formula; symmetry; method; remark; energy of formation [eV/atom]; lab value
Ni2Cu3Al3; P4mm; PET-OMat-S (machine-learned potential); -; -0.22; -
Al4As3P; P-43m; DFT (PBEsol); -; -0.46; -
In3GaAs4; Cm; DFT (PBEsol); -; -0.21; -
PbAl2HfO6; P4/mmm; MACE-MPA-0+D3(BJ) (machine-learned potential); -; -2.72; -
ordered CdS0.5Se0.25Te0.25; Pm; DFT (LDA); doubtful: it includes the strain energy of another functional's geometry; -0.41; -
Cu2ZnSnS4; I-42m; DFT (PBE); -; -0.46; Cu2ZnSnS4 (I-4): formation enthalpy = -467.6 kJ/mol
TiSi3C4; P3m1; PET-OMAD-S (machine-learned potential); -; -0.19; -
CsLaBi2O7; P4/mmm; DFT (PBEsol); doubtful: it includes the strain energy of another functional's geometry; -1.57; -
Si3CO8; C2; SevenNet-0 (machine-learned potential); -; -2.32; -
Pb4HgSe5; I4/mmm; PET-OMat-S (machine-learned potential); -; -0.45; -
GePtS2Se2; P3m1; PBE+D3(BJ); -; -0.31; -
B2 HfRu; Pm-3m; DFT (PBEsol); -; -0.76; formation enthalpy = -183.6 kJ/mol (calorimetry)
ordered YRuGe0.5Si0.5; Pmn21; DFT (PBE); -; -0.76; -
Cr2HfGe2; P2/c; DFT (PBE); -; -0.21; -
ordered Sn0.25Ge0.5Si0.25O2; Cmm2; r2SCAN+rVV10; -; -2.11; -
AlTaO4; P2/c; WC; doubtful: it includes the strain energy of another functional's geometry; -3.05; -
double perovskite Ba2ZnOsO6; -; rev-vdW-DF2; -; -2.13; -
LiAuCl2; P4/mmm; DFT (r2SCAN); doubtful: it includes the strain energy of another functional's geometry; -0.76; -
Fe4Co8GaSi3; R-3m; DFT (PBE); -; -0.33; -
In2SbBr; Cm; r2SCAN+D3(BJ); -; -0.36; -
Sc2GaYN4; Imm2; DFT (PBE); doubtful: it includes the strain energy of another functional's geometry; -1.50; -
La2FeAlO6; P4/mmm; DFT (PBEsol); doubtful; -2.94; -
Ta2O5; Cmmm; MACE-MPA-0+D3(BJ) (machine-learned potential); -; -3.02; Ta2O5 (β): formation enthalpy = -489 kcal/mol (powder, 298.15 K, combustion bomb calorimetry)
Mg7V; I4/mmm; DFT (PBE); -; 0.15; -